Simulation summary

According to WC, MgBaSi (P4/nmm, No. 129) (remark: doubtful: it includes the strain energy of another functional's geometry) has a formation energy from the elements of -0.43 eV atom⁻¹.

At the PBE level, WIrO4 (I41md) shows a formation energy from the elements of -1.31 eV atom⁻¹.

According to LDA, chalcopyrite CaGeN2 has a formation energy from the elements of -0.99 eV atom⁻¹.

At the vdW-DF-C09 level, beta-AlLuB4 (remark: doubtful: it includes the strain energy of another functional's geometry) shows a formation energy from the elements of -0.57 eV atom⁻¹.

According to MACE-MPA-0 (machine-learned potential), NbBiCs4Cl12 (R-3m, No. 166) (remark: doubtful: it relaxed to a cell whose proportions differ from the given one's by over 8%) has a formation energy from the elements of -1.71 eV atom⁻¹.

Experiment gives WNiO4 (P2/c) a formation enthalpy of -1127 kJ/mol. According to PBEsol, wolframite WNiO4 has a formation energy from the elements of -1.73 eV atom⁻¹.

According to PBEsol, Pd3PtAl3Ge (R3) has a formation energy from the elements of -0.84 eV atom⁻¹.

At the PBE level, Al3ScO6 (R3, No. 146) (remark: doubtful: it includes the strain energy of another functional's geometry) shows a formation energy from the elements of -3.05 eV atom⁻¹.

Measurements on Li3Bi (Fm-3m) find a formation enthalpy of -230 kJ/mol. According to r²SCAN+D3(BJ), Li3Bi (P63/mmc) (remark: doubtful: it includes the strain energy of another functional's geometry) has a formation energy from the elements of -0.63 eV atom⁻¹.

According to LDA, Li4Si3GeO10 (P1, No. 1) has a formation energy from the elements of -2.76 eV atom⁻¹.

According to PBE, TiSiC2 (P6_3mc, No. 186) has a formation energy from the elements of -0.12 eV atom⁻¹.

According to optB88-vdW, a sheet of WMoO6 (Pm) (1 layer) (remark: doubtful: it includes the strain energy of another functional's geometry) has a formation energy from the elements of -2.18 eV atom⁻¹.

According to MACE-MPA-0 (machine-learned potential), an ultrathin sheet of As4S3Se3 has a formation energy from the elements of -0.10 eV atom⁻¹.

At the PBE+D3(BJ) level, an ultrathin sheet of NbTaPdSe6 (Cm, No. 8) (1 layer) shows a formation energy from the elements of -0.57 eV atom⁻¹.

According to PBEsol, TiSc3N4 (Pm-3m, No. 221) has a formation energy from the elements of -2.05 eV atom⁻¹.

At the PBEsol level, PbSnBa2O6 (I4/m, No. 87) shows a formation energy from the elements of -2.08 eV atom⁻¹.

According to MACE-MPA-0 (machine-learned potential), Cu2Zn3Ca (Cmmm, No. 65) has a formation energy from the elements of -0.22 eV atom⁻¹.

At the MACE-MPA-0 (machine-learned potential) level, NiPdCoMn (Pmm2, No. 25) shows a formation energy from the elements of -0.01 eV atom⁻¹.

According to PBEsol, Hf3S4 (C2/m, No. 12) has a formation energy from the elements of -1.57 eV atom⁻¹.

At the LDA level, LaAlGe (I41md) (remark: doubtful: it includes the strain energy of another functional's geometry) shows a formation energy from the elements of -0.74 eV atom⁻¹.

According to revPBE, Li4TaBiNb2O12 (R3) has a formation energy from the elements of -2.07 eV atom⁻¹.

At the RPBE level, Al2ScInO6 (P2_1/c, No. 14) (remark: doubtful: it includes the strain energy of another functional's geometry) shows a formation energy from the elements of -2.42 eV atom⁻¹.

At the PBEsol level, AgNaClBr (R3m, No. 160) shows a formation energy from the elements of -1.07 eV atom⁻¹.

At the PBEsol level, In2GaAlO6 (R3, No. 146) shows a formation energy from the elements of -2.06 eV atom⁻¹.

At the PBE+rVV10L level, GaInSe2 (Cm, No. 8) (remark: doubtful: it includes the strain energy of another functional's geometry) shows a formation energy from the elements of -0.51 eV atom⁻¹.

According to PET-OMAD-S (machine-learned potential), SnTaSe4 (P2/m, No. 10) (remark: doubtful: it includes the strain energy of another functional's geometry) has a formation energy from the elements of -0.55 eV atom⁻¹.

At the PET-OMat-S (machine-learned potential) level, Al2GaN3 (Cm, No. 8) shows a formation energy from the elements of -1.15 eV atom⁻¹.

According to PBEsol, TaZrBa2O6 (Fm-3m, No. 225) has a formation energy from the elements of -3.19 eV atom⁻¹.

According to PBE, Nb3CoS6 (P6_322, No. 182) (remark: doubtful: it includes the strain energy of another functional's geometry) has a formation energy from the elements of -1.00 eV atom⁻¹.

According to PBE, Cu2ZnCdMg2O6 (Cm, No. 8) has a formation energy from the elements of -1.38 eV atom⁻¹.

According to PBE, Cd4Mg4Se3Te5 (Pm) (remark: doubtful: it includes the strain energy of another functional's geometry) has a formation energy from the elements of -0.75 eV atom⁻¹.

According to LDA, GaInO3 (R3c, No. 161) has a formation energy from the elements of -2.03 eV atom⁻¹.